crystal	symmetry	system	method	remark	result	experiment
Zr3S5Te	P3m1	+3% [11-20] uniaxial strain	HSE06+D3(BJ)	-	atomic volume 22.8 Å³ per atom	-
Sb2S2Se	R-3m	-	HSE06+D3	-	atomic volume 25.3 Å³ per atom	-
Mg5HgCdS7	R3m	-	GGA-PBEsol	-	Debye temperature from elastic wave velocities 267.7 K	-
AlV	Cm	-	GGA-PBEsol	-	bulk resistivity at room temperature 84.1 μΩ-cm	-
AgPdSc	Cmcm	sheared by +4.5% between the [010] and [100] axes	HSE	-	mean density of states in a window of roughly ±0.2 eV centred on EF 0.343 states/eV per atom; strain energy Es 6.215 meV per atom; shear stress component 2.562 GPa	-
PdSrCl6	R-3	-	GGA-PBEsol	-	frequency of the lowest Γ-point optical mode (negative values denote imaginary frequencies) 74.44 1/cm; average ε∞ 4.976; directionally averaged long-wavelength refractive index 2.231	-
BiAlBa2O6	Fm-3m	-	PBEsol+D3(BJ)	doubtful: it includes the strain energy of another functional's geometry	formation energy -2.41 eV per atom	-
Ba2CN2Br2	C2/m	-	LDA	-	atomic volume 24.6 Å³ per atom	-
RbMg4SbBi2	P4/mmm	with the lattice vectors of CsMg4SbBi2	r²SCAN	-	static k value 16.2	-
Pb2Sc3	R-3m	-	PET-OMAD-S (machine-learned potential)	without LO-TO splitting	ω_max(Γ) 256 1/cm	-
ordered MgS0.5Te0.5	P3m1	-	PBEsol+D3(BJ)	-	calculated Eg (direct) 1.467 eV	-
YCo3B2	P6/mmm	-	r²SCAN	-	atomic volume 10.7 Å³ per atom	volume = 11.11 Å³/atom (diffraction)
NiPtHfSi2	I-4m2	-	r²SCAN	-	formation energy -0.79 eV per atom	-
Rb2CsNbS4	I-42m	-	SG4	-	C11 23.85 GPa; C12 11.14 GPa; C13 13.09 GPa; C33 11.36 GPa; C44 4.11 GPa	-
CrTi5Se6	P-31m	-	MACE-MPA-0 (machine-learned potential)	-	bulk modulus B 93 GPa	-
GaAl3As3Sb	R3m	-	GFN1-xTB (tight binding)	-	bulk modulus B 51 GPa	-
Al2SiSe	I-42d	-	LDA	-	frequency of the lowest Γ-point optical mode (negative values denote imaginary frequencies) 88.95 1/cm	-
NbTaHfC3	P3m1	-	GGA-PBEsol	-	frequency of the lowest Γ-point optical mode (negative values denote imaginary frequencies) 112.2 1/cm; phonon-limited basal-plane resistivity at 300 K 19.00 μΩ-cm; ρph(300 K) along c 19.49 μΩ-cm; EPC constant λ 0.561; electron MFP at 300 K 6.000 nm	-
Ga4Pd3Y	P4/mmm	-	PET-OMat-S (machine-learned potential)	-	bulk modulus B 95 GPa	-
rutile stannic oxide	P4_2/mnm	-	HSE	without LO-TO splitting	ω_max(Γ) 776 1/cm	highest zone-centre phonon = 779.5 cm⁻¹ (rutile, powder, 80 K, Raman spectroscopy)
Rh9MoCr2	P-3m1	-	HISS	doubtful	atomic volume 13.6 Å³ per atom	-
SnTa2	P6_3/mmc	with the lattice vectors of Ta2Al	HSE	-	calculated band gap 0.00 eV	-
Hg4SSeTe2	P3m1	-	r²SCAN	without LO-TO splitting	ω_max(Γ) 236 1/cm	-
CdMg2Ba3O6	C2	-	rSCAN	-	calculated band gap 3.03 eV	-
Tl3KCs2I6	Cm	-	MACE-MPA-0 (machine-learned potential)	-	vt (polycrystal) 0.999 km s⁻¹; Debye temperature from elastic wave velocities 89.79 K	-
Li2RbCsTe2	P4mm	with the lattice vectors of CsRbLi2Se2	SG4	-	frequency of the lowest Γ-point optical mode (negative values denote imaginary frequencies) 56.99 1/cm; average ε∞ 5.297; directionally averaged long-wavelength refractive index 2.301; optical anisotropy Δn (ne − no) -0.106	-
ordered ZrSi0.5Ge0.5	Pmn2_1	-	HSE03	-	atomic volume 18.1 Å³ per atom	-
Sn4SiGe3	Cm	+1% uniaxial strain along [001]	GGA-PBEsol	without LO-TO splitting	ω_max(Γ) 349 1/cm	-
Ru2LaB2	I4/mmm	-	HSE	without LO-TO splitting	ω_max(Γ) 580 1/cm	-
CuNiO2	Pmmm	-	PBEsol+SOC	-	net magnetic moment μ 0.00 μ_B/atom	-
zinc(II) sulfide	R3m	+3% isotropic strain within the (0001) plane	r²SCAN	-	strain energy Es 16.81 meV per atom; mean biaxial stress (tension positive) 4.397 GPa	-
ScYSe2	R3m	-	mBEEF	-	calculated band gap 0.00 eV	-